DFT results

DFT (PBE) predicts that Li5Ta3Cr3 [Cmcm] has a largest single-site spin moment (m_max) of 3.470 Bohr magnetons.
r2SCAN+rVV10 predicts that silver chromium disulfide [R3m] (-1% uniaxial strain along [0001]) has a largest single-site spin moment (m_max) of 3.042 Bohr magnetons. In experiments on unstrained AgCrS2 (R3m), the ordered moment is 2.66 μB (for Cr, 1.5 K, neutron powder diffraction).
r2SCAN meta-GGA gives Ba2Sr2Mn2O7 [P21/c] a largest single-site spin moment (m_max) of 3.630 Bohr magnetons.
DFT (PBEsol) gives O3-NaVO2 (remark: not the ground state; doubtful) a largest single-site spin moment (m_max) of 1.782 Bohr magnetons. Measurements on NaVO2 (C2/m) find an ordered moment of 0.98 μB (powder, for V).
HSE06 hybrid DFT predicts that Sr2RuPbO6 [I4/m] has a largest single-site spin moment (m_max) of 1.590 Bohr magnetons.
DFT (PBE) gives Nb9Co4Ge [I4/mcm] a largest single-site spin moment (m_max) of 0.000 Bohr magnetons.
PBE+U predicts that Ni3Nb2O8 [C2/c] has a largest single-site spin moment (m_max) of 1.790 Bohr magnetons.
PBE+U predicts that HfFe6Ge6-type GdMn6Ge6 has a largest single-site spin moment (m_max) of 7.020 Bohr magnetons.
HSE06 hybrid DFT predicts that europous carbonate [R3m] (at 12 GPa) has a largest single-site spin moment (m_max) of 6.724 Bohr magnetons.
PBE+U gives NaCrF4 [P21/c] a largest single-site spin moment (m_max) of 2.900 Bohr magnetons.
r2SCAN+rVV10 gives O3-type sodium thiochromite [R-3m] a largest single-site spin moment (m_max) of 3.038 Bohr magnetons. Experiment gives NaCrS2 (R-3m) an ordered moment of 3 μB (O3-type layered, rhombohedral, for Cr, quoted experimental value).
PBE+U predicts that Cu3Cr2NiO6 [C2/m] has a largest single-site spin moment (m_max) of 2.950 Bohr magnetons.
r2SCAN meta-GGA predicts that CsGe3VO9 [P-6c2] has a largest single-site spin moment (m_max) of 0.000 Bohr magnetons.
DFT-LDA predicts that westerveldite (iron monoarsenide) (remark: doubtful: the smearing may have much effect on the result) has a largest single-site spin moment (m_max) of 0.841 Bohr magnetons. Measurements on it find an ordered moment of 0.5 μB (orthorhombic MnP-type, powder, for Fe, 12 K, neutron diffraction).
DFT (PBEsol) predicts that MnHg2S3 [I-4m2] (+1% biaxial strain in the (100) plane) has a largest single-site spin moment (m_max) of 3.808 Bohr magnetons, a ΔE vs. the undeformed cell of 1.178 meV atom⁻¹ and a ⟨σ_∥⟩ (tension positive) of 0.818 GPa.
DFT (PBE) gives SrMnSbF [P4/nmm] (+1.5% biaxial strain in the (001) plane) a largest single-site spin moment (m_max) of 4.321 Bohr magnetons.
DFT (PBE) predicts that NbFe2Al [Fm-3m] (on the lattice of VFe2Al) has a largest single-site spin moment (m_max) of 0.000 Bohr magnetons.
DFT (PBEsol) gives cubic strontium nickel tungstate [Fm-3m] a largest single-site spin moment (m_max) of 1.573 Bohr magnetons. Experimentally, Sr2NiWO6 (tetragonal B-site ordered double perovskite, I4/m) has an ordered moment of 1.9 μB (for Ni, 1.5 K, neutron powder diffraction).
r2SCAN meta-GGA predicts that K4Cu3FeF12 [Amm2] has a largest single-site spin moment (m_max) of 4.230 Bohr magnetons.
PBE+U gives Ca2GdGaAs3 [Pnma] a largest single-site spin moment (m_max) of 7.020 Bohr magnetons.
DFT (PBE) gives YFe2RhGe2 [Cmmm] a largest single-site spin moment (m_max) of 1.400 Bohr magnetons.
r2SCAN meta-GGA gives gallium orthovanadate [P3121] a largest single-site spin moment (m_max) of 0.000 Bohr magnetons.
PBE+U predicts that NaMnTiO4 [Pnma] has a largest single-site spin moment (m_max) of 3.840 Bohr magnetons.
r2SCANh predicts that zinc chromite [Fd-3m] (remark: not the ground state) has a largest single-site spin moment (m_max) of 2.461 Bohr magnetons.